Calculated properties

| Formula | Symmetry | Case | Theory | Remark | Result | observed |
|---|---|---|---|---|---|---|
| Sn₂PbSi₅ | No. 6 | - | DFT-LDA | - | volume 25 Å³ per atom | - |
| WMoTe4 | Pmn21 | sheet, 1 layer | PBE+D3(BJ) | - | mean distance to the nearest neighbour 2.741 Å; height between the outermost atoms 4.171 Å; lattice constant a 3.435 Å; lattice constant b 6.282 Å | - |
| ZrTi₂H₃ | No. 40 | neutral titanium vacancy (site 1 of 2), 24-atom cell | DFT (PBE) | - | density of states within about 0.4 eV of the Fermi level 0.662 states/eV per atom | - |
| MgNiO₂ | No. 166 | - | DFT (PBE) | - | net moment 0.5 μB per atom | - |
| Zn2SiO4 | Pbam | - | DFT-LDA | doubtful: it includes the strain energy of another functional's geometry | energy of formation -2.3 eV per atom | Zn2SiO4 (R-3): formation enthalpy -1636.7 kJ/mol (298 K) |
| HgTe | F-43m | (110) surface, 7.1 Å film | PET-OMat-S (machine-learned potential) | - | surface energy 0.1 J/m² | - |
| TiVS₄ | No. 164 | aluminum-on-vanadium substitution, under -2.4% of biaxial strain in the (0001) plane, 1 in 4 | PBE+D3(BJ) | - | substitution energy 1.0 eV | - |
| Hf₃TiN₄ | No. 221 | - | DFT (PBEsol) | doubtful: it includes the strain energy of another functional's geometry | energy of mixing from TiN and HfN in the Fm-3m structure 22.95 meV/atom | - |
| BiSbS3 | Cm | sheet, 2 layers | HSE06@PBE | doubtful | ionization potential 6.5 eV | - |
| CoAgAl2 | P4/mmm | - | PET-OMat-S (machine-learned potential) | - | shear modulus (Hill average) 50.26 GPa; Young's modulus (Hill average) 131.7 GPa; elastic constant C11 188.3 GPa; elastic constant C12 92.01 GPa; elastic constant C13 95.51 GPa; elastic constant C33 124.2 GPa | - |
| CrNi₃ | No. 187 | - | MEAM (force field) | - | bulk modulus 182 GPa | - |
| (001) Ruddlesden-Popper barium orthostannate surface | No. 139 | 6.6 Å film | DFT (PBEsol) | - | ionization potential 3.7 eV | - |
| GaAl₃P₂As₂ | No. 1 | cadmium-on-aluminum substitution (next to 1 As and 3 P), 1 in 12 | DFT (PBEsol) | - | lattice constant a 3.953 Å; lattice constant b 6.849 Å; lattice constant c 6.834 Å; mean distance from the doped site to its 4 nearest neighbours 2.534 Å; change in volume per atom 1.122 % | - |
| Ga₃Al₃N₅P | No. 156 | - | DFT (PBEsol) | - | density of states within about 0.4 eV of the Fermi level 0.064 states/eV per atom | - |
| TaWN₂ | No. 187 | neutral tantalum vacancy, 36-atom cell | DFT (PBEsol) | - | density of states within about 0.4 eV of the Fermi level 0.293 states/eV per atom | - |
| TaWS₄ | No. 187 | neutral sulfur vacancy (next to 3 Ta), 24-atom cell | DFT-LDA | - | density of states within about 0.4 eV of the Fermi level 0.241 states/eV per atom | - |
| Ga₃Te₂Se | No. 8 | freestanding sheet, 1 layer | r²SCAN+rVV10 | - | ionization potential 5.4 eV | - |
| Ti₃Cr₃C₂N₄ | No. 156 | - | BLYP | doubtful | density of states within about 0.4 eV of the Fermi level 0.541 states/eV per atom; spin polarisation near the Fermi level 27.15 %; largest spin moment on one atom 2.043 μB | - |
| ScVSi₂S₂ | No. 99 | - | r2SCAN meta-GGA | - | density of states within about 0.4 eV of the Fermi level 0.408 states/eV per atom | - |
| Hf₂Sn₂Se₃S₅ | No. 8 | - | PET-OMAD-S+D3(BJ) (machine-learned potential) | - | volume 22 Å³ per atom | - |
| (010) Ag₂CuSn surface | No. 11 | 4.6 Å film | RPBE | - | work function 4.1 eV | - |
| Ba2ZnWO6 | Fm-3m | - | DFT-LDA | - | volume 13 Å³ per atom | volume 13.37 Å³/atom (diffraction) |
| ZnBi | No. 61 | lead-on-bismuth substitution, 6.25% Pb | DFT (PBE) | doubtful | density of states within about 0.4 eV of the Fermi level 0.167 states/eV per atom | - |
| Ba2ZrSnO6 | P4/mmm | - | DFT (PBE) | - | lattice constant a 4.211 Å; lattice constant c 8.351 Å | - |
| Bi₄Sb₂TeS₈ | - | freestanding sheet | HSE06@PBE | - | ionization potential 6.1 eV | - |
| LiTlGe | No. 186 | - | DFT (PBE) | - | calculated band gap 0.0 eV | - |
| NbMo₂ReS₈ | No. 6 | freestanding sheet, 2 layers | PBE+D3(BJ) | - | cleavage energy 0.6 J/m² | - |
| Zr₂Si (dizirconium silicide) | No. 140 | (101) slab, 4.1 Å film | vdW-DF-cx | - | work function 3.1 eV | - |
| TaNbCN | No. 6 | oxygen-on-carbon substitution (next to 2 Nb and 4 Ta), 25% O | DFT (PBEsol) | - | density of states within about 0.4 eV of the Fermi level 0.347 states/eV per atom | - |
| (110) TaNbC₂ surface | No. 123 | 6.7 Å film | DFT-LDA | - | calculated band gap 0.0 eV | - |
| Cu₂AlInF₈ | No. 71 | - | DFT (PBE) | - | mean distance from Al to its 6 nearest neighbours 1.851 Å | - |
| (010) CuInSSe surface | No. 9 | 12.2 Å film | optB88-vdW | doubtful: it includes the strain energy of another functional's geometry | surface energy 0.5 J/m² | - |